## NbNi (P4/mmm)
GGA-PBEsol results
lowest optical phonon at the zone centre (negative if imaginary): 186.8 cm⁻¹
resistivity from phonons at 300 K (in the basal plane): 15.02 μΩ cm
resistivity from phonons at 300 K (along c): 13.15 μΩ cm
electron-phonon coupling constant λ: 0.582
electrons' mean free path at 300 K: 4.654 nm
lab value: NbNi (amorphous): resistivity 195 μΩ cm (metallic glass)

## SiC (silicon carbide) (Imm2), external pressure of 4 GPa
GFN1-xTB (tight binding) results
lowest optical phonon at the zone centre (negative if imaginary): 292.4 cm⁻¹

## SnS2 (tin(IV) sulfide) (Fd-3m)
GGA-PBEsol results
lowest optical phonon at the zone centre (negative if imaginary): 57.51 cm⁻¹
mean lattice thermal conductivity at 300 K: 6.192 W/(m K)
mean lattice thermal conductivity at 300 K with a single isotope of each element: 6.298 W/(m K)
lab value: SnS2 (P-3m1): thermal conductivity 3.45 W/(m K) (nanostructure, 16 nm, in the basal plane, 295 K, microfabricated thermoelectric measurement platform)

## BaSr2Tl3S3Cl3 (Cm), +1% biaxial strain in the (001) plane
GGA-PBEsol results
lowest optical phonon at the zone centre (negative if imaginary): 43.14 cm⁻¹
mean electronic relative permittivity: 4.627
long-wavelength refractive index (mean over directions): 2.151

## MgZn6In (P-6m2)
PET-OMAD-S (machine-learned potential) results
lowest optical phonon at the zone centre (negative if imaginary): 26.82 cm⁻¹

## PdAu2 (C2/m)
HSE06 hybrid DFT results
lowest optical phonon at the zone centre (negative if imaginary): 78.97 cm⁻¹

## LiGaSeS (I2_12_12_1)
SevenNet-l3i5 (machine-learned potential) results
lowest optical phonon at the zone centre (negative if imaginary): 80.68 cm⁻¹

## LiHfIrGe (F-43m)
PET-MAD-S 1.6 (machine-learned potential) results
lowest optical phonon at the zone centre (negative if imaginary): 147.8 cm⁻¹

## Li2CdSiSe4 (I-4)
HSE06 hybrid DFT results
lowest optical phonon at the zone centre (negative if imaginary): 60.84 cm⁻¹

## BaB2HfO6 (R-3), -1% axial strain in the [11-20] direction
MACE-MPA-0+D3(BJ) (machine-learned potential) results
lowest optical phonon at the zone centre (negative if imaginary): 72.60 cm⁻¹

## MgZn2S3 (P3m1)
GGA-PBEsol results
lowest optical phonon at the zone centre (negative if imaginary): 59.70 cm⁻¹

## chalcopyrite magnesium silicon arsenide, ε_biax = -3% in the (001) plane
HSE06 hybrid DFT results
lowest optical phonon at the zone centre (negative if imaginary): 77.54 cm⁻¹

## Rb2TaNbO6 (Imm2)
MACE-MPA-0 (machine-learned potential) results
lowest optical phonon at the zone centre (negative if imaginary): 66.74 cm⁻¹

## SrAg2In (F-43m)
GGA-PBEsol results
lowest optical phonon at the zone centre (negative if imaginary): 63.75 cm⁻¹

## Pb3Ge5 (Amm2), ε_biax = +0.75% in the (010) plane
r2SCAN meta-GGA results
lowest optical phonon at the zone centre (negative if imaginary): 25.32 cm⁻¹

## Tl2HSeBr (P2_1/m), ε_biax = +1.2% in the (001) plane
GGA-PBEsol results
lowest optical phonon at the zone centre (negative if imaginary): 18.85 cm⁻¹
mean electronic relative permittivity: 7.684
long-wavelength refractive index (mean over directions): 2.772